First-principles data

compound & symmetry & case & functional & result & observed \\
\hline
ζ′-Au5Sn & - & at 5 GPa & r²SCAN & a-axis length 5.070 Å; c 14.36 Å; crystal density 17.20 g/cm³; mean distance to the closest neighbouring atom 2.902 Å; shortest Au nearest-neighbour distance 2.893 Å; d_max from Au to its first coordination shell 2.951 Å & Au5Sn (ζ', R32) at ambient pressure: density 16300 kg/m³, or 16.3 g/cm³; Au5Sn (R32) at ambient pressure: a = 5.092, c = 14.333 Å (diffraction) \\
PtPd2Al & I4/mcm, tetragonal & - & r²SCAN & a-axis length 5.390 Å; c 8.023 Å; crystal density 12.39 g/cm³; mean distance to the closest neighbouring atom 2.566 Å & - \\
CdZnTe2 & Pmm2 & +1% biaxial strain in the (001) plane & HSE06 & a-axis length 4.523 Å; b 4.523 Å; c 18.96 Å; crystal density 5.559 g/cm³; mean distance to the closest neighbouring atom 2.737 Å; shortest Te nearest-neighbour distance 2.691 Å & - \\
ditantalum pentoxide & C2/m, monoclinic & - & r²SCAN & a-axis length 8.447 Å; b 6.764 Å; c 5.603 Å; mean distance to the closest neighbouring atom 1.867 Å; β (conventional cell) 130.0 deg & - \\
AlSCl & P-1 & - & HSE06+D3 & a-axis length 13.94 Å; b 3.651 Å; c 6.617 Å; crystal density 2.065 g/cm³; mean distance to the closest neighbouring atom 2.154 Å; mean bond length at the S site for 3-fold coordination 2.294 Å & AlSCl (orthorhombic): density 1.87 g/cm³ \\
CsTlCu2Br3Cl & P1, triclinic & - & r²SCAN & a-axis length 6.750 Å; b 7.046 Å; c 7.179 Å; crystal density 4.500 g/cm³; mean distance to the closest neighbouring atom 2.475 Å; shortest Cl nearest-neighbour distance 2.124 Å & - \\
CsScSe2 & R3m, rhombohedral & - & HSE06 & a-axis length 4.038 Å; c 24.90 Å; crystal density 4.757 g/cm³; mean distance to the closest neighbouring atom 2.946 Å & - \\
stannite copper cadmium tin sulphide & - & +1.2% uniaxial strain along [001] & r²SCAN & a-axis length 5.557 Å; c 11.01 Å; crystal density 4.752 g/cm³; mean distance to the closest neighbouring atom 2.358 Å; shortest Cu nearest-neighbour distance 2.313 Å; d_max from Cu to its first coordination shell 2.313 Å & unstrained Cu2CdSnS4 (stannite, I-42m): density 4.778 g/cm³ (300 K, X-ray); unstrained Cu2CdSnS4 (tetragonal, I-42m): a = 5.586 Å \\
BeZnSeTe & P3m1, trigonal & - & r²SCAN & a-axis length 3.994 Å; c 6.572 Å; crystal density 5.138 g/cm³; mean distance to the closest neighbouring atom 2.347 Å; shortest Te nearest-neighbour distance 2.456 Å; d_max from Te to its first coordination shell 2.631 Å & - \\
PtAu5 & Cmmm, orthorhombic & - & r²SCAN & a-axis length 4.174 Å; b 12.08 Å; c 4.074 Å; crystal density 19.08 g/cm³; mean distance to the closest neighbouring atom 2.851 Å; shortest Au nearest-neighbour distance 2.845 Å & - \\
B2 VRu & Pm-3m, cubic & - & r²SCAN & a-axis length 2.986 Å; crystal density 9.479 g/cm³; mean distance to the closest neighbouring atom 2.586 Å; shortest Ru nearest-neighbour distance 2.586 Å; d_max from Ru to its first coordination shell 2.586 Å & a = 3.003 Å (polycrystal, X-ray diffraction) \\
AcBr2I & Cmcm & - & PBEsol & a-axis length 4.716 Å; b 12.00 Å; c 9.308 Å; crystal density 6.480 g/cm³; mean distance to the closest neighbouring atom 3.203 Å & - \\
indium monophosphide & I4/m, tetragonal & at 0.5 GPa & PBEsol & a-axis length 10.19 Å; c 3.238 Å; crystal density 5.765 g/cm³; mean distance to the closest neighbouring atom 2.564 Å; shortest In nearest-neighbour distance 2.880 Å; d_max from In to its first coordination shell 3.238 Å & InP (cubic, F-43m) at ambient pressure: density 4.81 g/cm³ (300 K) \\
ZrRuTe & F-43m, cubic & +2.4% uniaxial strain along [111] & r²SCAN & a-axis length 6.314 Å; crystal density 8.445 g/cm³; mean distance to the closest neighbouring atom 2.719 Å; shortest Ru nearest-neighbour distance 2.716 Å; d_max from Ru to its first coordination shell 2.787 Å; average lateral strain -0.732 % & - \\
InGa3BSb5 & R3m, rhombohedral & - & r²SCAN & a-axis length 4.275 Å; c 52.87 Å; crystal density 5.617 g/cm³; mean distance to the closest neighbouring atom 2.566 Å & - \\
Cs2PbCl2At2 & I4/mmm, tetragonal & - & r²SCAN & a-axis length 5.732 Å; c 19.48 Å; crystal density 5.003 g/cm³; mean distance to the closest neighbouring atom 3.247 Å; shortest At nearest-neighbour distance 3.291 Å; d_max from At to its first coordination shell 3.291 Å & - \\
YTiIr2Al & I-4m2, tetragonal & - & r²SCAN & a-axis length 4.020 Å; c 11.39 Å; crystal density 9.886 g/cm³; mean distance to the closest neighbouring atom 2.652 Å & - \\
PtAl4Ge & P4/mmm & - & r²SCAN & a-axis length 4.269 Å; c 5.857 Å; crystal density 5.843 g/cm³; mean distance to the closest neighbouring atom 2.554 Å & - \\
AuGeBi & P3m1, trigonal & - & r²SCAN & a-axis length 4.059 Å; c 4.949 Å; crystal density 11.26 g/cm³; mean distance to the closest neighbouring atom 2.704 Å; mean bond length at the Bi site for 6-fold coordination 3.027 Å & - \\
VNi5 & P-1, triclinic & - & r²SCAN & a-axis length 3.455 Å; b 4.307 Å; c 4.980 Å; crystal density 8.912 g/cm³; mean distance to the closest neighbouring atom 2.445 Å; mean bond length at the V site for 12-fold coordination 2.471 Å & - \\
BaSrMgAs2 & Cmc21, orthorhombic & at 1.5 GPa & r²SCAN & a-axis length 4.508 Å; b 17.41 Å; c 7.518 Å; crystal density 4.492 g/cm³; mean distance to the closest neighbouring atom 2.875 Å; shortest Sr nearest-neighbour distance 3.039 Å & - \\
MoTlOCl4 & C2, monoclinic & +0.75% biaxial strain in the (100) plane & r2SCAN+rVV10 & a-axis length 11.74 Å; b 4.072 Å; c 7.387 Å; crystal density 4.587 g/cm³; mean distance to the closest neighbouring atom 2.288 Å; shortest O nearest-neighbour distance 1.686 Å & - \\
Ta2V2WCr & P4mm & - & r²SCAN & a-axis length 3.090 Å; c 9.409 Å; crystal density 12.93 g/cm³; mean distance to the closest neighbouring atom 2.633 Å & - \\
In2GaAlP4 & P3m1 & - & r²SCAN & a-axis length 4.006 Å; c 13.25 Å; crystal density 4.060 g/cm³; mean distance to the closest neighbouring atom 2.430 Å & - \\
SrLi2GeS2Se2 & C2, monoclinic & +2% biaxial strain in the (001) plane & r²SCAN & a-axis length 10.59 Å; b 6.863 Å; c 6.731 Å; crystal density 3.530 g/cm³; mean distance to the closest neighbouring atom 2.442 Å; shortest Sr nearest-neighbour distance 3.159 Å & - \\
Ca3Mg2Al & P4/mmm, tetragonal & - & r²SCAN & a-axis length 3.774 Å; c 12.31 Å; crystal density 1.855 g/cm³; mean distance to the closest neighbouring atom 3.335 Å & - \\
barium nickel trioxide & P63mc, hexagonal & +3% uniaxial strain along [11-20] & PBEsol & a-axis length 5.586 Å; c 4.784 Å; crystal density 6.148 g/cm³; mean distance to the closest neighbouring atom 2.051 Å; shortest Ba nearest-neighbour distance 2.784 Å; d_max from Ba to its first coordination shell 3.581 Å & unstrained BaNiO3 (P63mc): a = 5.631, c = 4.808 Å (diffraction) \\
BSi2As & I-42d, tetragonal & - & HSE06 & a-axis length 5.076 Å; c 10.03 Å; crystal density 3.647 g/cm³; mean distance to the closest neighbouring atom 2.113 Å; shortest Si nearest-neighbour distance 2.022 Å; d_max from Si to its first coordination shell 2.022 Å & - \\
CdHOBr & P63mc, hexagonal & +1.5% biaxial strain in the (0001) plane & r²SCAN & a-axis length 3.823 Å; c 10.49 Å; crystal density 5.234 g/cm³; mean distance to the closest neighbouring atom 1.766 Å; shortest Cd nearest-neighbour distance 2.319 Å; d_max from Cd to its first coordination shell 2.319 Å & - \\
BeZn3S4 & R3m, rhombohedral & +1.6% uniaxial strain along [1-100] & r²SCAN & a-axis length 3.762 Å; c 36.49 Å; crystal density 3.756 g/cm³; mean distance to the closest neighbouring atom 2.247 Å; shortest Zn nearest-neighbour distance 2.310 Å; d_max from Zn to its first coordination shell 2.330 Å & - \\
Ti2HfIn & Cmmm, orthorhombic & - & r²SCAN & a-axis length 4.630 Å; b 4.639 Å; c 7.237 Å; crystal density 8.312 g/cm³; mean distance to the closest neighbouring atom 2.938 Å; mean bond length at the Hf site for 8-fold coordination 2.940 Å & - \\
MgZn4Se2Te3 & R3m, rhombohedral & - & HSE06 & a-axis length 4.255 Å; c 52.53 Å; crystal density 4.999 g/cm³; mean distance to the closest neighbouring atom 2.570 Å; shortest Mg nearest-neighbour distance 2.711 Å; d_max from Mg to its first coordination shell 2.794 Å & - \\